Calculated properties

tetragonal Hg2BrI (I4mm), (110) in-plane biaxial strain of +2% by r2SCAN -> average volume per atom 36.0 A^3/atom
hexagonal HfZrNi6 (P-6m2) by PET-OMat-S (machine-learned potential) -> average volume per atom 13.0 A^3/atom
In2Ga3N5 (R3m) by GFN1-xTB (tight binding) -> average volume per atom 14.5 A^3/atom
monoclinic CoNi2Al3 (P21/m) by PBEsol -> average volume per atom 11.6 A^3/atom
TiV3O8 (Cm) by r2SCAN -> average volume per atom 11.4 A^3/atom
tetragonal KCuCl2 (P4/mmm) by PBE -> average volume per atom 24.5 A^3/atom
rhombohedral MgGeO3 (R32), (0001) in-plane biaxial strain of -1.2% by PBEsol -> average volume per atom 9.5 A^3/atom [experiment: unstrained MgGeO3 (C2/c): volume = 10.88 Å³/atom (293 K, diffraction)]
trigonal Mg2SSe (P3m1) by PBEsol -> average volume per atom 24.3 A^3/atom
hexagonal Co2Si (P-62m) by MACE-MPA-0 (machine-learned potential) -> average volume per atom 11.1 A^3/atom [experiment: Co2Si (Pnma): volume = 10.89 Å³/atom (diffraction)]
tetragonal ScVCd (I4mm) by PBEsol -> average volume per atom 18.0 A^3/atom
Cs2MnSnTe4 (Fddd), +2.4% uniaxial strain along [010] by BLYP -> average volume per atom 47.0 A^3/atom [experiment: unstrained Cs2MnSnTe4 (Fddd): volume = 41.67 Å³/atom (diffraction)]
monoclinic Al6P4SbAs (Cm) by GFN1-xTB (tight binding) -> average volume per atom 21.8 A^3/atom